Calculated properties

sodium chromium selenide (NaCrSe2) (C2/m) by DFT-HSE06 (remark: not the ground state) => maximum spin magnetic moment on a single atom 3.177 Bohr magnetons [experimental value: NaCrSe2 (R-3m): ordered moment = 2.36 μB (for Cr, powder neutron diffraction)]
magnesium zinc selenide (Mg3ZnSe4) (P3m1) by MACE-MPA-0+D3(BJ) (machine-learned potential) => bulk modulus K 53 GPa
yttrium scandium gallium nitride (Y2Sc2GaN5) (C2/m) by DFT-PBEsol => hole effective mass (harmonic mean over directions) 0.468 m₀
copper iron cobalt oxide (Cu3Fe2CoO6) (C2/m) by PBE+U => cell volume per atom 10.5 Å3/atom
Ti2P4Te (P-6m2), on the lattice of Ti2P4Se by LAK => density of states within about 0.2 eV of the Fermi energy 0.419 states/eV per atom
SnGeO4 (Cmmm), at 5 GPa by LDA (VWN) => computed band gap E_g 1.18 eV
In4AsPSb2 (Pm), +2% strain applied along the [100] axis by DFT-PBE => longest In bond length in the first coordination shell 2.881 Å, mean transverse strain ε_trans -0.666 %
fluorite-type cobalt disilicide (Fm-3m), -0.5% (111) biaxial strain by SevenNet-l3i5 (machine-learned potential) => lowest Γ-point phonon frequency excluding acoustic modes (imaginary reported as negative) 287.7 cm^-1
scandium indium aluminum nitride (Sc2InAl2N5) (R-3m), +2% strain applied along the [0001] axis by MACE-MPA-0 (machine-learned potential) => cell volume per atom 10.8 Å3/atom
wurtzite BAs (P63mc) by DFT-PBE => formation enthalpy -0.01 eV atom⁻¹
gallium aluminum nitride (GaAl2N3) (Cm), +1% (001) biaxial strain by HSE06@PBE => computed band gap E_g 4.33 eV [experimental value: GaAl2N3 (alloy, P63mc): band gap = 4.87 eV (film, optical transmittance and reflectance)]
CoAs2 (Pa-3) by DFT-PBEsol => cell volume per atom 15.3 Å3/atom [experimental value: CoAs2 (P21/c): volume = 15.42 Å³/atom (diffraction)]
CoNiC2O6 (R-3) by DFT-PBE => cell volume per atom 9.4 Å3/atom
lithium bromide (Pm-3m) by vdW-DF2 => formation enthalpy -1.66 eV atom⁻¹ [experimental value: LiBr (NaCl type, Fm-3m): formation enthalpy = -83.9 kcal/mol (298 K)]
lithium silver manganese fluoride (Li3AgMn2F12) (P-3) by PBE+U => maximum spin magnetic moment on a single atom 3.040 Bohr magnetons
C2Si (Imm2) by DFT-PBEsol => cell volume per atom 8.8 Å3/atom